Simulation summary

According to HSE06@PBE, Cl substituting for Br in Ag2BrI [R3m] (1 in 7) has a calculated widest gap near the Fermi level of 2.095 eV and a calculated gap between filled and empty levels of 2.095 eV. According to LDA, V_O^0 (next to 2 Zr) in orthorhombic ZrTiO4 [Pmc21, #26] (24-atom cell) has a calculated widest gap near the Fermi level of 2.417 eV and a calculated gap between filled and empty levels of 0.046 eV. Measurements on undoped ZrTiO4 (alloy, Pbcn) find a band gap of 3.65 eV (diffuse reflectance at room temperature). At the PBE+D3(BJ) level, N_O (site 2 of 3) in monoclinic In2Si2O7 [C2/m, #12] (14.3% N) shows a calculated widest gap near the Fermi level of 1.217 eV and a calculated gap between filled and empty levels of 0.662 eV. According to HSE06@PBE, Si substituting for Sb (5-fold site) in orthorhombic Sb2Se3 [Pnma] (6.25% Si) (remark: doubtful) has a calculated widest gap near the Fermi level of 0.519 eV. In the lab, undoped Sb2Se3 (orthorhombic, Pnma) shows a band gap of 1.2 eV. At the HSE06@PBE level, V_S^0 (site 3 of 5) in trigonal Mg3Cd3S5Se [P3m1, #156] (36-atom cell) shows a calculated widest gap near the Fermi level of 1.548 eV and a calculated gap between filled and empty levels of 1.548 eV. At the HSE06@PBE level, N_O (next to 1 Mg and 3 Zn) in trigonal MgZnO2 [P3m1, #156] (under +2.4% of biaxial strain in the (0001) plane, 5.56% N) (remark: doubtful) shows a calculated widest gap near the Fermi level of 1.819 eV. In the lab, Mg0.5Zn0.5O (alloy) shows a band gap of 4.5 eV (film). At the HSE06@PBE level, orthorhombic LiCl [Immm, #71] (under +1.5% of biaxial strain in the (110) plane) shows a calculated widest gap near the Fermi level of 7.695 eV and a calculated gap between filled and empty levels of 7.695 eV. Measurements on unstrained LiCl (NaCl structure, Fm-3m) find a band gap of 9.5 eV (approximate value). According to HSE03, V_Al^0 in tetragonal AlPO4 [I-4, #82] (under -1% of biaxial strain in the (001) plane, 30-atom cell) has a calculated widest gap near the Fermi level of 4.524 eV, a calculated gap between filled and empty levels of 0.469 eV, a net spin moment of the cell of 3 μB and a largest spin moment on one atom of 0.468 μB. Experimentally, undoped AlPO4 (phase not stated) has an optical gap of 8.1 eV. According to optB86b-vdW, P substituting for Si (site 8 of 9) in GeSi9 [Cm] (1 in 27) has a calculated widest gap near the Fermi level of 0.624 eV and a calculated gap between filled and empty levels of 0.000 eV. According to r2SCAN, a neutral As-on-Al antisite (site 3 of 3) in Ga2Al3P4As [Cm] (30-atom cell) (remark: doubtful) has a calculated widest gap near the Fermi level of 0.525 eV. At the HSE06@PBE level, V_O^0 (3-fold site) in orthorhombic CdZnSnO4 [Pmma, #51] (28-atom cell) shows a calculated widest gap near the Fermi level of 1.311 eV and a calculated gap between filled and empty levels of 1.311 eV. According to LDA, S_Se^0 in monoclinic Zn3S2Se [Cm, #8] (under +1.2% of biaxial strain in the (11-20) plane ({110} on the underlying cubic axes), 24-atom cell) has a calculated widest gap near the Fermi level of 1.161 eV and a calculated gap between filled and empty levels of 1.161 eV. According to HSE06@PBE, N_i^0 in β-Si3N4 (28-atom cell) (remark: doubtful) has a calculated widest gap near the Fermi level of 2.211 eV. Experiment gives undoped Si3N4 (amorphous) a band gap of 5.0 eV (approximate value). According to HSE06, a neutral S-on-Sn antisite (next to 3 S and 3 Se) in Sn4S5Se3 [R3m] (24-atom cell) has a calculated widest gap near the Fermi level of 1.468 eV and a calculated gap between filled and empty levels of 1.468 eV. In the lab, undoped SnS1.25Se0.75 (alloy, P-3m1) shows an optical gap of 1.71 eV (300 K, piezoreflectance). At the HSE06 level, Sn_Ge in antifluorite Mg2Ge [Fm-3m, #225] (1 in 16) shows a calculated widest gap near the Fermi level of 0.519 eV and a calculated gap between filled and empty levels of 0.519 eV. Experimentally, undoped Mg2Ge (antifluorite, Fm-3m) has a band gap of 0.54 eV (298 K, indirect). At the HSE06 level, YLuO3 [R32] shows a calculated widest gap near the Fermi level of 5.971 eV and a calculated gap between filled and empty levels of 5.971 eV. According to PBE, V_O^0 (site 2 of 6) in monoclinic InGaAl2O6 [Cm, #8] (30-atom cell) has a calculated widest gap near the Fermi level of 1.357 eV and a calculated gap between filled and empty levels of 1.357 eV. According to HSE06@PBE, Pb substituting for Bi in Hg3Bi2S2Cl8 [C2/m] (16.7% Pb) has a calculated widest gap near the Fermi level of 3.176 eV, a calculated gap between filled and empty levels of 0.652 eV, a net spin moment of the cell of 1 μB and a largest spin moment on one atom of 0.158 μB. Experimentally, undoped Hg3Bi2S2Cl8 (C2/m) has a band gap of 3.26 eV (optical measurement). At the r²SCAN+D3(BJ) level, trigonal InGa3Te2Se2 [P3m1, #156] shows a calculated widest gap near the Fermi level of 0.855 eV and a calculated gap between filled and empty levels of 0.855 eV. According to HSE06, trigonal Mo4SSe7 [P3m1, #156] has a calculated widest gap near the Fermi level of 1.069 eV and a calculated gap between filled and empty levels of 1.069 eV. At the PBE level, Br_S in zincblende CdS (1 in 16) shows a calculated widest gap near the Fermi level of 0.981 eV and a calculated gap between filled and empty levels of 0.000 eV. Measurements on undoped CdS (sphalerite, F-43m) find a band gap of 2.42 eV (298 K). According to PBE0@PBE, cubic ZrOS has a calculated widest gap near the Fermi level of 4.472 eV and a calculated gap between filled and empty levels of 4.472 eV. According to PBE0, YSc2N3 [Cmcm] has a calculated widest gap near the Fermi level of 1.702 eV and a calculated gap between filled and empty levels of 1.702 eV. According to r2SCAN, V_Ni^0 in a sheet of NiGa2S4 (28-atom cell) has a calculated widest gap near the Fermi level of 0.378 eV and a calculated gap between filled and empty levels of 0.000 eV.